DFT results

| formula | symmetry | case | functional | remark | result | experiment |
|---|---|---|---|---|---|---|
| Fe₂AsI | No. 187 | (11-20) facet, 7.5-Å-thick slab | DFT (PBEsol) | - | electron spin polarization in an energy window around EF -40.43 %; largest atomic spin magnetic moment 2.483 μ_B | - |
| BiSbTe₃ | No. 11 | 2D slab, 2-layer-thick film | DFT-LDA | - | IP 5.1 eV | - |
| RuCuBC | No. 38 | (010) facet, 3.5-Å-thick slab | rev-vdW-DF2 | doubtful: it includes the strain energy of another functional's geometry | surface formation energy 2.0 J/m² | - |
| Hf₄AuZn | No. 12 | - | BLYP | - | density of states within about 0.2 eV of the Fermi energy 0.621 states/eV per atom | - |
| Ta3NbSe8 | P-6m2 | neutral Nb-on-Ta antisite (site 1 of 2), 36-atom cell, from the pure elements | PET-OMAD-S (machine-learned potential) | doubtful: it includes the strain energy of another functional's geometry | E_f -0.1 eV | - |
| Sc₂AlN₃ | No. 11 | - | DFT (PBEsol) | - | avg. distance from Al to its 6 NNs 2.113 Å | - |
| Ba₂TiSnO₆ | No. 38 | neutral Sn antisite on the Ti site (Sn_Ti), 40-atom supercell, referenced to the pure elements | r2SCAN meta-GGA | - | E_f 4.8 eV | - |
| chalcostibite CuSbS2 | Pnma | - | DFT (PBE) | - | cell parameter a 6.135 Å; unit cell dimension b 3.834 Å; c lattice constant 14.49 Å; mass density 4.862 g/cc; mean nearest-neighbour (NN) spacing 2.353 Å; shortest interatomic distance 2.299 Å | a = 6.021, b = 3.802, c = 14.501 Å (orthorhombic chalcostibite, powder XRD, on the paper's own axes), density 4.98 g/cm³ (orthorhombic) |
| wurtzite AlN | P63mc | neutral Al vacancy, 36-atom cell, Al-rich | r2SCAN meta-GGA | doubtful: it includes the strain energy of another functional's geometry | E_f 9.5 eV | - |
| Ag2Au3Bi | R32 | - | DFT-LDA | doubtful: it relaxed to a cell whose proportions differ from the given one's by over 8% | density of states within about 0.4 eV of the Fermi energy 0.326 states/eV per atom; mixing energy relative to Au₅Bi and Ag₅Bi in the R32 structure -22.04 meV per atom | - |
| SnSi2Ge3 | Imm2 | (010) surface, 18.2 Å film, hydrogen-capped | DFT (PBEsol) | - | surface formation energy with respect to the bulk and H₂ molecules 0.257 J/m² | - |
| orthorhombic ZnCl₂ | - | - | HSE06@PBE | - | calculated minimum direct band gap 5.619 eV | - |
| BaSnF₄ | No. 129 | 2D slab, layer count 1 | PBE+D3(BJ) | - | IP 5.6 eV | - |
| Tl3VSe4 | I-43m | - | r2SCAN0 | - | calculated energy band gap 3.1 eV | - |
| cubic diamond (C) | - | (110) facet, H-passivated thin film, t = 5.0 Å | r2SCAN meta-GGA | - | conduction band minimum below the vacuum level 0.7 eV | - |
| GaAlNP | No. 156 | (11-20) facet, 8.6-Å-thick slab | DFT-LDA | - | IP 5.1 eV | - |
| KCu4As2 | R-3m | Zn substituting for As, 1 in 8 | DFT (PBE) | - | density of states within about 0.4 eV of the Fermi energy 0.247 states/eV per atom | - |
| Zr₂N₂O | - | (001)-oriented film, approximately 8 Å thick, indexed in the unit cell of the ordered structure | DFT (PBEsol) | - | calculated minimum direct band gap 2.021 eV | - |
| InGaS₃ | No. 12 | (100) facet, 8.0-Å-thick slab | DFT (PBEsol) | - | calculated minimum direct band gap 1.688 eV | bulk InGaS3 (P61): band gap 2.73 eV (imaging spectroscopic ellipsometry) |
| Ti₃CrN₄ | No. 123 | P substituting for N (P_N) (next to 1 Cr and 5 Ti), 1/16 substitution | DFT (PBEsol) | - | substitution energy E_sub 4.2 eV | - |
| PdNi₃ | No. 11 | - | MEAM (force field) | - | GH 73.66 GPa; isotropic Young's modulus in the Voigt–Reuss–Hill (VRH) scheme 195.4 GPa | - |
| ordered In₀.₂Ga₀.₄Al₀.₄As | No. 160 | - | PET-MAD-S 1.6 (machine-learned potential) | - | formation enthalpy -0.5 eV/atom | - |
| TiSn3S7Se | - | sheet | revPBE | - | calculated largest energy gap near the Fermi level 0.608 eV; calculated E_gap (HOMO-LUMO) 0.608 eV | - |
| Hf₂RuNi | No. 225 | - | DFT (PBE) | - | single-crystal elastic constant C33 217.1 GPa | - |
| Zr₃Si₃N₈ | No. 6 | - | SCAN | doubtful: it includes the strain energy of another functional's geometry | formation enthalpy -1.3 eV/atom | - |
| ordered Sn₀.₇₅Ge₀.₂₅O₂ | No. 121 | - | MACE-MPA-0 (machine-learned potential) | - | highest zone-center phonon frequency of the computed cell 705.0 1/cm | - |
| ordered In₀.₂₅Ga₀.₅Al₀.₂₅P | No. 8 | (010) facet, 4.0-Å-thick slab | PBE+D3(BJ) | - | IP 5.7 eV | - |
| beta-NaS | - | (11-20) facet, 6.7-Å-thick slab | r2SCAN meta-GGA | - | mean nearest-neighbour (NN) spacing 2.437 Å; slab thickness d between the centres of the outermost atoms 4.438 Å; shortest interatomic distance 2.144 Å | - |
| Mg₂ZnCd₃O₆ | No. 8 | Ni substituting for Cd (Ni_Cd) (site 2 of 3), 1/6 substitution | HSE06 hybrid DFT | - | calculated E_gap (HOMO-LUMO) 1.652 eV; M_tot per cell 2 μ_B; largest atomic spin magnetic moment 1.636 μ_B | - |
| IrPd₃ | No. 11 | (010) facet, 5.8-Å-thick slab | PW91 | doubtful: it includes the strain energy of another functional's geometry | surface formation energy 1.8 J/m² | - |
| NbMo₂ | No. 164 | neutral Nb antisite on the Mo site (Nb_Mo), Nb-rich limit, 27-atom supercell | DFT (PBEsol) | - | E_f -0.2 eV | - |
| TiMo4 | I4/m | (110) surface, 10.0 Å film | DFT (PBE) | - | workfunction 3.9 eV | - |